| compound | symmetry | method | remark | result | lab value |
|---|---|---|---|---|---|
| Bi$_3$SbO$_8$ | P$\bar{1}$ | r2SCAN | doubtful | harmonic average of the effective mass of holes over crystal directions 2.851 m0 | - |
| wolframite-type MgWO$_4$ | - | LDA | - | calculated energy gap 3.2 eV | band gap 4.06 eV (wolframite, monoclinic) |